DFT results

We ran SevenNet-0 (machine-learned potential) on tetragonal K₂SbO₃F (I4mm, tetragonal) and found that its formation energy per atom is -1.86 eV per atom.
We ran PBEsol on tetragonal PtNiMo₂Ti₈ (I4/mmm, tetragonal) (+1.5% (100) biaxial strain) and found that its unit-cell parameter c is 19.11 Å, its calculated density is 7.418 g/cm3, its average nearest-neighbor distance is 2.648 Å, its d_min(Ti–first shell) is 2.642 Å, its longest Ti–neighbour distance in the first coordination sphere is 3.269 Å and its lattice strain perpendicular to the (100) planes is -1.724 %.
We ran HSE06+D3(BJ) on monoclinic ReMo₂SSe₅ (Cm, monoclinic) (-2.4% (001) biaxial strain) and found that its average DOS within approximately ±0.2 eV of the Fermi level is 0.260 states/eV per atom, its total energy per atom referenced to zero strain is 14.06 meV per atom and its mean in-plane normal stress in the tension-positive convention is -5.642 GPa.
We ran PET-OMat-S (machine-learned potential) on monoclinic Ni₂FeTe₄ (C2/m, monoclinic) (at p = 7.5 GPa) (remark: without LO-TO splitting) and found that its maximum zone-center phonon frequency (no LO-TO splitting) is 236 1/cm.
When Hf4AuC2P (P-6m2) is calculated with PET-OMat-S (machine-learned potential) (remark: without LO-TO splitting), the maximum zone-center phonon frequency (no LO-TO splitting) is 525 1/cm.
We ran LDA on hexagonal CuPdBa₂Sb₂ (P-6m2, hexagonal) and found that its average DOS within approximately ±0.2 eV of the Fermi level is 0.383 states/eV per atom.
We ran r2SCAN on cubic AlGaAgNi (F-43m, cubic) and found that its calculated band gap is 0.00 eV.
We ran PBEsol on trigonal TaW₅N₆ (P3m1, trigonal) and found that its average DOS within approximately ±0.4 eV of the Fermi level is 0.665 states/eV per atom.
We ran PET-MAD-S 1.6 (machine-learned potential) on rhombohedral Al₂CaB₂O₇ (R32, rhombohedral) and found that its incompressibility is 104 GPa.
We ran rSCAN on cubic AlCr (Pm-3m, cubic) (remark: not the ground state) and found that its magnetization M is 1.42 Bohr magnetons per atom.
We ran PBEsol on Mg2CdZnTe4 (P-4m2) (at 6 GPa) and found that its volume is 28.7 Å³/atom.
When trigonal Bi₂TiHf₃P₂ (P3m1, trigonal) is calculated with r2SCAN, the average DOS within approximately ±0.2 eV of the Fermi level is 0.280 states/eV per atom.
When tetragonal In₂ZnSe₄ (P-42m, tetragonal) (-2% (001) biaxial strain) is calculated with LDA, the minimum optical phonon frequency ω_min at the Γ point (imaginary modes negative) is 49.05 1/cm.
We ran PBEsol on trigonal AlAgS₂ (P3m1, trigonal) (+1.5% (11-20) biaxial strain) and found that its total energy per atom referenced to zero strain is 4.272 meV per atom and its mean in-plane normal stress in the tension-positive convention is 2.574 GPa.
We ran PBEsol on tetragonal In₂CuAuTe₄ (I-42m, tetragonal) and found that its minimum optical phonon frequency ω_min at the Γ point (imaginary modes negative) is 30.97 1/cm.
We ran PBEsol+SOC on AlB2-type ZrB₂ (P6/mmm, hexagonal) and found that its average DOS within approximately ±0.4 eV of the Fermi level is 0.105 states/eV per atom.
When skippenite (Bi₂Se₂Te) (at p = 1.5 GPa) is calculated with PBEsol+D3(BJ), the calculated lowest direct bandgap is 0.516 eV. Measurements on Bi2Se2Te (alloy, R-3m) at ambient pressure find a band gap of 0.25 eV (ARPES at 10-80 K).
When In2GaN3 (P-3m1) (-0.75% uniaxial strain along [0001]) is calculated with r2SCAN, the volume is 11.5 Å³/atom.
We ran r2SCAN on monoclinic InRhO₄ (P2₁/c, monoclinic) and found that its average distance from the Rh site to its 6 nearest neighbors is 1.950 Å.
When Ir2InAl (P4/mmm) is calculated with PBEsol, the incompressibility is 219 GPa.
When orthorhombic In₂NaI₃ (Immm, orthorhombic) is calculated with PET-OMat-S (machine-learned potential), the volume is 40.9 Å³/atom.
We ran SG4 on Cd4HgS4Se (R3m) and found that its electron effective mass m* is 0.06 m0.
When LiGaTe2 (I4/mcm) is calculated with r2SCAN (remark: without LO-TO splitting), the maximum zone-center phonon frequency (no LO-TO splitting) is 233 1/cm. Experiment gives LiGaTe2 (I-42d) a highest zone-centre phonon of 340 cm⁻¹ (Raman and infrared spectra).
We ran PET-MAD-S 1.6 (machine-learned potential) on orthorhombic AgPdSc (Cmcm, orthorhombic) and found that its volume is 17.6 Å³/atom.
We ran HSE06+D3(BJ) on rhombohedral SiP (R-3m, rhombohedral) (at p = 4.5 GPa) and found that its calculated band gap is 0.00 eV. Experiment gives SiP (Cmc21) at ambient pressure a band gap of 1.71 eV.
We ran PET-OMat-S (machine-learned potential) on rhombohedral AlNi₂Sr (R-3m, rhombohedral) and found that its volume is 19.9 Å³/atom.
We ran AM05 on tetragonal ordered Hf₀.₅Ti₁.₅P (I4mm, tetragonal) and found that its formation energy per atom is -1.17 eV per atom.
We ran PBEsol on orthorhombic Au₂RaCl₆ (Immm, orthorhombic) and found that its average DOS within approximately ±0.2 eV of the Fermi level is 0.144 states/eV per atom, its polycrystalline shear modulus in the Voigt-Reuss-Hill approximation is 7.38 GPa, its Hill-averaged Young's modulus is 20.57 GPa, its polycrystalline Poisson's ratio ν (Hill average) is 0.394, its speed of sound (longitudinal, polycrystalline) is 2.748 km/s and its transverse sound velocity v_t of the polycrystalline aggregate is 1.149 km/s.
We ran r2SCAN on CdHgZnSe3 (Cm) and found that its formation energy per atom is -0.59 eV per atom.
We ran HSE06 on MgZn2S3 (P3m1) and found that its calculated band gap is 3.56 eV.
We ran r2SCAN on rhombohedral RbScO₂ (R-3m, rhombohedral) and found that its formation energy per atom is -2.68 eV per atom.
We ran HISS on monoclinic AlGaIn₅AsSb₆ (Cm, monoclinic) and found that its volume is 31.6 Å³/atom.